Computed values

According to DFT (PBEsol), ZrIrAs (P$\bar{4}$3m, no. 215) has a bulk modulus of 144 GPa.
At the DFT (PBEsol) level, InGa$_{2}$Al$_{3}$As$_{6}$ (P3m1, no. 156) shows a bulk modulus of 68 GPa.
At the DFT (PBEsol) level, TiGaH$_{6}$ (R$\bar{3}$m, no. 166) shows a bulk modulus of 110 GPa.
According to r2SCAN meta-GGA, Ti$_{6}$Ga$_{2}$O (Fm$\bar{3}$m, no. 225) has a bulk modulus of 146 GPa.
At the PET-MAD-S 1.6 (machine-learned potential) level, Ca$_{3}$Bi$_{3}$As$_{2}$PS$_{3}$ (Cm, no. 8) shows a bulk modulus of 49 GPa.
Experimentally, LiO (P63/mmc) has a bulk modulus of 94.77 GPa (powder, synchrotron XRD in a diamond anvil cell to 57 GPa). At the DFT (PBEsol) level, hexagonal lithium peroxide (initial space group P63/mmc) shows a bulk modulus of 79 GPa.
According to PET-OMat-S (machine-learned potential), SrMg$_{5}$Se$_{6}$ (C2/m, no. 12) has a bulk modulus of 54 GPa.
According to MACE-MPA-0 (machine-learned potential), Ti2RuNiP2 (I-42d) has a bulk modulus of 176 GPa.
At the PET-OMat-S (machine-learned potential) level, MoRuCoAl (Pmmm) shows a bulk modulus of 211 GPa.
According to MACE-MPA-0 (machine-learned potential), Sc3HfCd4 (P4/mmm) (on the lattice of Sc3HfZn4) has a bulk modulus of 152 GPa.
At the PET-OMat-S (machine-learned potential) level, Ni5PdIn9 (P31m) shows a bulk modulus of 91 GPa.
At the GAM level, In$_{4}$Al$_{2}$SbAs$_{5}$ (P3m1, no. 156) shows a bulk modulus of 42 GPa.
At the MACE-MPA-0 (machine-learned potential) level, V$_{4}$CrRu (P4/mmm, no. 123) shows a bulk modulus of 234 GPa.
At the rVV10 level, C10H10Br2CdN6O2 (P-1) shows a bulk modulus of 20 GPa.
At the SOGGA level, BaCaPt (P4/nmm, no. 129) shows a bulk modulus of 38 GPa.
According to DFT (PBEsol), cementite-type Cr$_{3}$C has a bulk modulus of 316 GPa.